- CoCuAl (space group I4mm): PBE (remark: doubtful) DOS within ~0.2 eV of E_F 0.453 states/eV per atom
- RuCo2PtSi8 (space group P4/mmm): LDA DOS within ~0.4 eV of E_F 0.309 states/eV per atom
- BiSn (space group Fm-3m, #225): LDA (remark: doubtful) DOS within ~0.2 eV of E_F 0.544 states/eV per atom, average Fermi velocity 13.36 10⁵ m/s
- Cd2HgTe3 (space group P3m1, #156), +1.5% [1-100]/[11-20] shear strain: PBEsol strain energy 0.262 meV/atom, stress in shear 0.194 GPa
- Nb3AsP2 (space group Cm, #8), Cm configuration, 50% heteroatomic pairs: PET-OMAD-S (machine-learned potential) (remark: without LO-TO splitting) highest phonon wavenumber at q = 0 (without LO–TO splitting) 393 1/cm
- Cu2CdSnO4 (space group P312, #149): PBEsol cell volume per atom 13.8 Å^3/atom
- LaOs3Pb2 (space group P6/mmm, #191): PBE DOS within ~0.2 eV of E_F 1.288 states/eV per atom, spin polarization near the Fermi level -3.09 %, largest atomic spin magnetic moment 0.113 μB
- Cu (space group Fm-3m, #225), uniaxial strain ε = +3% along [111]: PBE+rVV10L DOS at E_F 0.304 states/eV per atom, average Fermi velocity 10.87 10⁵ m/s, strain energy 5.987 meV/atom, uniaxial stress (+ tensile, − compressive) 5.354 GPa
- VS2, free-standing 2D crystal: MACE-MPA-0 (machine-learned potential) minimum optical phonon frequency ω_min at the Γ point (imaginary modes negative) 193.6 1/cm
- Rb3Bi2 (space group C2/c, #15), in the Cs3Bi2 lattice: PBEsol average nearest-neighbor distance 3.521 Å, mean bond length between the Rb site and its 10 nearest neighbours 4.089 Å
- HAlO2 (space group Pa-3): LDA calculated energy gap 5.46 eV
- HfSiO4 (space group P63mc, #186): PBE0+D3(BJ)-ATM calculated energy gap 7.06 eV [experiment: HfSiO4 (amorphous): band gap = 6.0 eV]
- GaNO4 (space group I-4, #82), in the AlNO4 lattice: PBEsol elastic stiffness coefficient c33 70.35 GPa, elastic stiffness coefficient c44 36.13 GPa
- Ta2PbSi (space group Pmn21, #31): PBE cell volume per atom 19.9 Å^3/atom
- TiWRh4 (space group F-43m, #216): PBE ΔE_f -0.01 eV per atom
- SbNiS3 (space group C2/m, #12), under 4.5 GPa: LDA DOS within ~0.2 eV of E_F 0.434 states/eV per atom
- CuAlTe2 (space group P3m1, #156), under 6 GPa: PBEsol (remark: doubtful; without LO-TO splitting) highest phonon wavenumber at q = 0 (without LO–TO splitting) 375 1/cm
- Li4Au2SnPb (space group R3m, #160): r2SCAN (remark: doubtful: it includes the strain energy of another functional's geometry) ΔE_f -0.50 eV per atom
- BaSrHf2O6 (space group Amm2, #38), +1% (001) biaxial strain: WC calculated direct gap E_g,dir 3.698 eV
- MgGeN2 (space group P3m1, #156): PBEsol a-axis lattice constant 3.209 Å, unit cell dimension c 5.369 Å, crystal density 4.333 g/cc, average nearest-neighbor distance 1.875 Å, min. Ge–1NN distance 1.758 Å, maximum distance from Ge to its first-shell neighbors 1.997 Å [experiment: MgGeN2 (Pna21): density = 4.41 g/cm³ (X-ray density, X-ray powder diffraction)]
- MoTe2, free-standing 2D crystal: rSCAN conduction band minimum below the vacuum level 4.00 eV
- LaLuAl2O6 (space group Fm-3m, #225): PBEsol harmonic average of the effective mass of holes over crystal directions 0.766 m₀
- CuCl2 (space group P4/mmm, #123): PBE+D3(BJ) cell volume per atom 25.0 Å^3/atom [experiment: CuCl2 (C2/m): volume = 21.92 Å³/atom (diffraction)]
- Mn2Sb2Te5 (space group P-3m1, #164), +3% [1-100]/[0001] shear strain: HSEsol largest atomic spin magnetic moment 4.484 μB
- HfTiSe6, sheet: HSE06 calculated energy gap 0.15 eV
- WReSe4 (space group P-6m2, #187): PBE+D3(BJ) ΔE_f -0.32 eV per atom
- AlB2N2P (space group Cm, #8), in the GaB2N2P lattice: PW91 calculated direct gap E_g,dir 1.738 eV
- Zn2InAl3O8 (space group R-3m, #166): PBEsol harmonic average of the effective mass of holes over crystal directions 1.764 m₀
- WMoS2Se2 (space group P-6m2): r2SCAN+D3(BJ)-ATM elastic stiffness coefficient c13 9.31 GPa, elastic stiffness coefficient c33 43.49 GPa, elastic stiffness coefficient c44 14.08 GPa, Hill-averaged Poisson ratio 0.214
- MnFeCo (space group I4mm), -1% uniaxial strain along [110]: vdW-DF-cx (remark: doubtful) DOS within ~0.2 eV of E_F 1.397 states/eV per atom, average Fermi velocity 2.754 10⁵ m/s, spin polarization near the Fermi level -20.09 %, largest atomic spin magnetic moment 1.364 μB, strain energy 0.795 meV/atom, uniaxial stress (+ tensile, − compressive) -2.464 GPa
- ordered Hg0.375Zn0.625S (space group Pm, #6), uniaxially strained by +3% along [010], zero transverse strain: LDA harmonic average of the effective mass of holes over crystal directions 0.250 m₀, uniaxial stress (+ tensile, − compressive) 3.082 GPa
- Zn2Bi (space group P63/mmc, #194): PBE cell volume per atom 22.5 Å^3/atom